* CrFe₅Pd [R3m]: r2SCAN (remark: doubtful; without LO-TO splitting) highest phonon wavenumber at q = 0 (without LO–TO splitting) 287 cm⁻¹
* TaAg [Pm-3m], lattice parameters set to TaRu values: OFR2 DOS within ~0.2 eV of EF 0.584 states/eV per atom, average Fermi velocity 3.569 10⁵ m/s
* Cs₂Rb₂AgAuP₂ [C2]: r2SCAN average electron effective mass 0.47 m0
* MoAg [Pmma]: HSE06 (remark: doubtful: it includes the strain energy of another functional's geometry) enthalpy of formation 0.63 eV/atom
* Ti₂TaNbCo₁₂ [P4/mmm]: r2SCAN+rVV10 DOS within ~0.4 eV of EF 1.006 states/eV per atom
* chalcopyrite zinc tin diarsenide, +2.4% uniaxial deformation along [110]: HSE06 volume per atom 25.8 Å3/atom [observed: unstrained ZnSnAs2 (I-42d): volume = 25.04 Å³/atom (diffraction)]
* CoNiP [P4/nmm], -3% (100) biaxial strain: r2SCAN mean in-plane normal stress in the tension-positive convention -13.54 GPa
* TaTiCo3Cu [R3m], +2.4% uniaxial strain along [0001]: MACE-MPA-0 (machine-learned potential) volume per atom 12.9 Å3/atom